Computed values

compound; symmetry; case; functional; remark; result; observed
Zn2SnO4; I-42d; -; DFT-r2SCAN; -; "density 5.850 g cm⁻³; average nearest-neighbour interatomic distance 1.962 angstrom; a-axis length 7.292 angstrom; unit-cell parameter c 6.694 angstrom; mean Sn-site bond distance (CN = 4) 1.970 angstrom"; Zn2SnO4 (spinel, Fd-3m): density 6.393 g/cm³ (X-ray density)
Sb2CrO2Te3; I4/mmm; on the lattice of Sb2CrO2Se3; DFT-HSE06; -; computed band gap E_g 0.0 eV; -
CN; Pnnm; +0.5% biaxial strain in the (010) plane; GLLB-SC; -; computed minimum direct band gap 5.971 eV; -
CuRuHf2; Fm-3m; -; DFT-PBEsol; -; "C44 69.60 GPa; ν (Hill average) 0.373; longitudinal sound speed in the polycrystalline material 4.271 km s⁻¹; transverse wave speed c_T in a polycrystalline solid 1.921 km s⁻¹; θ_D from elastic constants 253.1 K"; -
RuCrZrV; P4mm; -; MACE-MPA-0 (machine-learned potential); -; bulk modulus B 178 GPa; -
TiRu5Al4; P4/mmm; -; DFT-HSE06; -; density of states N(E) averaged over approximately E_F ± 0.2 eV 0.541 states/eV per atom; -
CuIr2W; I4/mmm; -; DFT-r2SCAN; -; ρ(300 K) 10 μΩ·cm; -
As2SSe2; R-3m; -2.25% biaxial strain in the (0001) plane; r²SCAN+D3(BJ); -; "total energy per atom referenced to zero strain 10.66 meV/atom; ⟨σ_∥⟩ (tension positive) -3.518 GPa"; -
Ru2Re; P6_3/mmc; -; DFT-PBEsol; -; ρ(300 K) 9 μΩ·cm; -
Mo2Ti3; I4/mmm; -; DFT-r2SCAN; -; "a-axis length 3.230 angstrom; unit-cell parameter c 15.53 angstrom; density 6.878 g cm⁻³; average nearest-neighbour interatomic distance 2.678 angstrom"; -
HfRu3B; Pm-3m; -; mBEEF; -; E_form -0.5 eV/atom; -
Pd2MgCa2; Immm; +2.4% biaxial strain in the (001) plane; AM05; -; density of states N(E) averaged over approximately E_F ± 0.2 eV 0.427 states/eV per atom; -
orthorhombic tridymite (silicon dioxide); C222_1; +1% biaxial strain in the (100) plane; DFT-HSE06; -; "a-axis length 5.058 angstrom; lattice parameter b 8.946 angstrom; unit-cell parameter c 8.431 angstrom; density 2.092 g cm⁻³; average nearest-neighbour interatomic distance 1.607 angstrom; shortest Si nearest-neighbour distance 1.604 angstrom"; "SiO2 (C2221): a = 5.034, b = 8.755, c = 8.212 Å (diffraction, on the paper's own axes); unstrained SiO2 (α-tridymite, C2221): density 2.26 g/cm³ (natural mineral)"
In2AgCa3; P4/mmm; -; DFT (LDA); -; E_form -0.5 eV/atom; -
BSi2As; I-42d; -1.5% biaxial strain in the (001) plane; DFT-r2SCAN; without LO-TO splitting; highest Γ-point phonon frequency 776 1/cm; -
Ta2AgLiS6; R3; -; DFT (LDA); -; E_form -0.9 eV/atom; -